GeSi5 (Imm2, no. 44) by r2SCAN meta-GGA -> lattice parameter a 3.872 Å, b-axis lattice constant 11.61 Å, c-axis lattice parameter 5.472 Å, ρ_calc 2.876 g cm⁻³, average nearest-neighbour interatomic distance 2.360 Å, d_min (non-H atoms only) 2.353 Å
MoReS2Te2 (Imm2, no. 44), I at the S position (next to 2 Mo and 1 Re), 1 in 8 by r2SCAN meta-GGA -> lattice parameter a 7.132 Å, b-axis lattice constant 7.391 Å, c-axis lattice parameter 10.29 Å, average distance from the dopant site to its 3 nearest neighbors 2.632 Å, atomic volume change ΔΩ/Ω0 1.790 %
In4PAs3 (P-4m2), Be substituting for In (next to 2 As and 2 P), 1 in 16 by DFT (PBEsol) -> lattice parameter a 4.210 Å, c-axis lattice parameter 12.01 Å, average distance from the dopant site to its 4 nearest neighbors 2.275 Å, atomic volume change ΔΩ/Ω0 -3.344 %
WSiC2 (P6_3mc, no. 186) by DFT (PBEsol) -> lattice parameter a 3.083 Å, c-axis lattice parameter 11.21 Å, ρ_calc 8.486 g cm⁻³, average nearest-neighbour interatomic distance 1.932 Å, shortest interatomic contact 1.872 Å
BaTaO3 (Pm-3m), Nb substituting for Ta, 12.5% Nb by r2SCAN meta-GGA -> lattice parameter a 4.097 Å, average distance from the dopant site to its 6 nearest neighbors 2.083 Å, atomic volume change ΔΩ/Ω0 0.132 %
IrTe2 (C2/m, no. 12) by r2SCAN meta-GGA -> lattice parameter a 20.06 Å, b-axis lattice constant 4.029 Å, c-axis lattice parameter 5.404 Å, ρ_calc 10.21 g cm⁻³, average nearest-neighbour interatomic distance 2.641 Å, β (conventional cell) 90.37 degrees; vs expt.: a = 19.945, b = 3.996, c = 5.313 Å (powder XRD, on the paper's own axes); IrTe2 (P-3m1): density = 10.3 g/cm³ (X-ray density)
MoTe2, atomically thin sheet by DFT-LDA -> lattice parameter a 3.455 Å, thickness d from the bottommost to the topmost atom 3.583 Å
NbRh, thin film exposing the (110) face, about 8 Å thick by DFT (PBEsol) -> lattice parameter a 3.827 Å, b-axis lattice constant 4.000 Å, average nearest-neighbour interatomic distance 2.715 Å, thickness d from the bottommost to the topmost atom 5.855 Å
Si, C on a lattice site, 1.85% C by DFT (PBE) -> lattice parameter a 5.429 Å, average distance from the dopant site to its 4 nearest neighbors 2.040 Å, atomic volume change ΔΩ/Ω0 -2.182 %
CdI2-type HfSe2 by r2SCAN+D3(BJ) -> lattice parameter a 3.749 Å, c-axis lattice parameter 6.235 Å; vs expt.: a = 3.748 Å (CdI2 type)
HfTaAlC (P-3m1, no. 164) by r2SCAN meta-GGA -> lattice parameter a 3.169 Å, c-axis lattice parameter 14.11 Å
TiSnF8 (Cmmm, no. 65), Bi at the Ti position, 1 in 4 by PBE+D3(BJ) -> lattice parameter a 5.731 Å, b-axis lattice constant 8.416 Å, c-axis lattice parameter 5.731 Å, average distance from the dopant site to its 6 nearest neighbors 2.139 Å, atomic volume change ΔΩ/Ω0 5.297 %
Mg4SnPbO8 (F-43m, no. 216) by DFT (PBE) -> lattice parameter a 8.753 Å
Hg2SSe (P3m1, no. 156), I at the Se position, 1 in 9 by r2SCAN meta-GGA -> lattice parameter a 4.319 Å, c-axis lattice parameter 7.076 Å, average distance from the dopant site to its 4 nearest neighbors 3.089 Å, atomic volume change ΔΩ/Ω0 2.287 %
In2GeSiO7 (Cm, no. 8), Ga at the In position, 1 in 8 by DFT (PBE) -> lattice parameter a 6.660 Å, b-axis lattice constant 8.784 Å, c-axis lattice parameter 4.876 Å, average distance from the dopant site to its 6 nearest neighbors 2.049 Å, atomic volume change ΔΩ/Ω0 -1.951 %
Ti2NbCo9 (Cmmm, no. 65) by r2SCAN meta-GGA -> lattice parameter a 5.037 Å, b-axis lattice constant 15.11 Å, c-axis lattice parameter 3.562 Å